First-principles data

hybrid DFT (HSE06) run on CaVCrB6 (Imm2), +0.8% biaxial strain in the (001) plane finished: calculated band gap = 0.0 eV
hybrid DFT (HSE06) run on LiLa2RuO6 (P21/c), +2.4% biaxial strain in the (001) plane, other dimensions held finished: calculated band gap = 2.3 eV
hybrid DFT (HSE06) run on Ag2ZnSiTe4 (I-4) finished: calculated band gap = 1.6 eV
GW (G0W0@r²SCAN) run on In3Al3As4P2 (Cm), at 0.5 GPa finished: calculated band gap = 1.8 eV
AM05 run on Ni3Sn-type Ti3In, +1% [1-100] uniaxial strain, lateral dimensions fixed finished: calculated band gap = 0.0 eV
revTPSS run on magnesium yttrium nickel silicide (MgY2Ni4Si3) (P-4m2), +1% isotropic strain within the (110) plane finished: calculated band gap = 0.0 eV
r²SCAN0 run on Ga4PAsBiSb (Pm) (remark: doubtful) finished: calculated band gap = 0.4 eV
hybrid DFT (HSE06) run on Ru2Al3 intermetallic (I4/mmm), under 7.5 GPa finished: calculated band gap = 0.0 eV
DFT (r2SCAN) run on aluminum selenide (Pna21), +0.8% strain applied along the [100] axis finished: calculated band gap = 1.5 eV; vs observed: unstrained Al2Se3 (wurtzite, P63mc): band gap = 3.1 eV (298 K)
BEEF-vdW run on calcium palladium oxide (CaPd4O8) (R-3m), +1.5% isotropic strain within the (0001) plane finished: calculated band gap = 0.0 eV
HISS run on Y2RePt3Si4 (P-4m2) finished: calculated band gap = 0.0 eV
DFT (r2SCAN) run on Ca2Ni4AgSn3 intermetallic (P-4m2) finished: calculated band gap = 0.0 eV
hybrid DFT (HSE06) run on gallium aluminum nitride (GaAl3N4) (R3m) finished: calculated band gap = 4.2 eV; vs observed: Al0.75Ga0.25N (alloy, wurtzite, P63mc): band gap = 5.25 eV (film, 300 K, deep-UV photoluminescence)
mBJ run on NaLiRaSnS4 (I-4) finished: calculated band gap = 3.8 eV
GW (G0W0@r²SCAN) run on LaAlSe2 (Cm) finished: calculated band gap = 1.1 eV
DFT (r2SCAN) run on Al3Y3AgCuCd (P-6) finished: calculated band gap = 0.0 eV
SOGGA11 run on PbFBr (Cmcm), started as P21/m finished: calculated band gap = 3.5 eV
hybrid DFT (HSE06) run on titanium palladium germanide (TiPdGe) (P-62m), +1.6% strain applied along the [0001] axis finished: calculated band gap = 0.0 eV
HISS run on TiCu5 intermetallic (F-43m), +1.5% [110] uniaxial strain, lateral dimensions fixed finished: calculated band gap = 0.0 eV
DFT (r2SCAN) run on Ni2HfSi (Pmma) finished: calculated band gap = 0.0 eV
BEEF-vdW run on CoNi2 intermetallic (P-3m1) finished: calculated band gap = 0.0 eV
r²SCANh run on rubidium yttrium thallium selenide (RbY2TlSe4) (P-6m2), +1% isotropic strain within the (11-20) plane finished: calculated band gap = 2.7 eV
SG4 run on LuNi4Ga2Al (R-3m), +0.5% biaxial strain in the (10-10) plane finished: calculated band gap = 0.0 eV
hybrid DFT (HSE06) run on Ta2MoSe4Te2 (P3m1), (0001) in-plane biaxial strain of +4.5%, no out-of-plane cell relaxation finished: calculated band gap = 0.0 eV
DFT (r2SCAN) run on Zr2Nb2AlGa (Imma) finished: calculated band gap = 0.0 eV
hybrid DFT (HSE06) run on CdCoOS (P4/nmm) finished: calculated band gap = 0.0 eV
hybrid DFT (HSE06) run on tin silicide (Sn3Si5) (Pmm2) finished: calculated band gap = 0.4 eV
hybrid DFT (HSE06) run on barium iron tantalate (P4/mmm), P4/mmm chemical order, 67% hetero-pairs (remark: not the ground state) finished: calculated band gap = 2.1 eV
r²SCAN+D3(BJ)-ATM run on potassium lithium uranium oxide (K2Li4UO6) (P-3m1) finished: calculated band gap = 2.4 eV
r²SCAN+SOC run on Zr2Au4Mg3 intermetallic (P-3m1) finished: calculated band gap = 0.0 eV
optB86b-vdW run on CuSbTe3 (Cmc21) finished: calculated band gap = 0.0 eV
TPSSh run on Sr2Ca2Sb2S (I4/mmm), on the lattice of Sr2Ca2Sb2Se finished: calculated band gap = 1.3 eV